{"formula": "Ca3Ag2Sn", "sg": "Cmcm", "xc": "r2SCAN", "compression modulus [GPa]": 39}
{"formula": "BiZr2O2", "sg": "I4/mmm", "xc": "r2SCAN", "compression modulus [GPa]": 142}
{"formula": "Ag2InGaSe4", "sg": "I-4", "xc": "r2SCAN+rVV10", "compression modulus [GPa]": 56}
{"formula": "BaCuAs2", "sg": "Cmcm", "xc": "r2SCAN+rVV10", "compression modulus [GPa]": 66}
{"formula": "La2PtSi", "sg": "Amm2", "xc": "r2SCAN", "compression modulus [GPa]": 71}
{"formula": "Hf2B3", "sg": "Cmcm", "xc": "LDA", "compression modulus [GPa]": 242}
{"formula": "Y2Zn2Te", "sg": "P-6m2", "xc": "r2SCAN", "compression modulus [GPa]": 68}
{"formula": "Zr2As3Se", "sg": "P4/nmm", "xc": "r2SCAN", "compression modulus [GPa]": 111}
{"formula": "Sm5Bi4Te", "sg": "I4/m", "xc": "r2SCAN+rVV10", "compression modulus [GPa]": 61}
{"formula": "Co14Ni", "sg": "P4_2/mnm", "xc": "r2SCAN", "compression modulus [GPa]": 215}
{"formula": "Ba2O", "sg": "R-3m", "xc": "r2SCAN+rVV10", "compression modulus [GPa]": 28}
{"formula": "AlB2-type yttrium diboride", "sg": "P6/mmm", "xc": "r2SCAN+rVV10", "compression modulus [GPa]": 170}
{"formula": "SrBeSbH", "sg": "P4/nmm", "xc": "r2SCAN+rVV10", "compression modulus [GPa]": 48}
{"formula": "Ag2In2Te3Se", "sg": "C2", "xc": "r2SCAN+rVV10", "compression modulus [GPa]": 46}
{"formula": "Na3AlP2", "sg": "Ibam", "xc": "r2SCAN", "compression modulus [GPa]": 30}
{"formula": "Cu2CdGeS4 (copper cadmium germanium sulfide)", "sg": "I-42m", "xc": "r2SCAN+rVV10", "compression modulus [GPa]": 81}
{"formula": "Zr5Al6", "sg": "Cmmm", "xc": "r2SCAN", "compression modulus [GPa]": 115}
{"formula": "Heusler TbCu2In", "xc": "r2SCAN", "compression modulus [GPa]": 96}
{"formula": "Co23B6", "sg": "Fm-3m", "xc": "r2SCAN", "compression modulus [GPa]": 233}
{"formula": "Rb2Se2O5 (rubidium pyroselenite)", "sg": "P1", "xc": "r2SCAN+rVV10", "compression modulus [GPa]": 21}
{"formula": "ReGe53", "sg": "F-43m", "xc": "r2SCAN", "compression modulus [GPa]": 72}
{"formula": "NbV2P", "sg": "Cmcm", "xc": "r2SCAN+rVV10", "compression modulus [GPa]": 219}
{"formula": "CaPo (calcium polonide)", "sg": "Fm-3m", "xc": "r2SCAN+rVV10", "compression modulus [GPa]": 37}
{"formula": "alpha-molybdenum monoboride", "xc": "r2SCAN", "compression modulus [GPa]": 326, "experimental value": "bulk modulus = 311 GPa (powder, angle-dispersive X-ray diffraction in a diamond anvil cell)"}
{"formula": "H5BNCl", "sg": "Cmc2_1", "xc": "r2SCAN+rVV10", "compression modulus [GPa]": 15}
{"formula": "Cu2HgSnTe2Se2", "sg": "C2", "xc": "r2SCAN+rVV10", "compression modulus [GPa]": 57}
{"formula": "Ti3Os2", "sg": "P4/mmm", "xc": "r2SCAN", "compression modulus [GPa]": 206}
{"formula": "V5S4", "sg": "I4/m", "xc": "PBEsol", "compression modulus [GPa]": 152}
{"formula": "Sr3CuAu2", "sg": "Pnma", "xc": "r2SCAN+rVV10", "compression modulus [GPa]": 39}
{"formula": "Y3In", "sg": "Pm-3m", "xc": "r2SCAN", "compression modulus [GPa]": 49}
{"formula": "ScAlCO", "sg": "P6_3mc", "xc": "r2SCAN+rVV10", "compression modulus [GPa]": 188}
{"formula": "LuBi2O4Br", "sg": "P4/mmm", "xc": "r2SCAN", "compression modulus [GPa]": 77}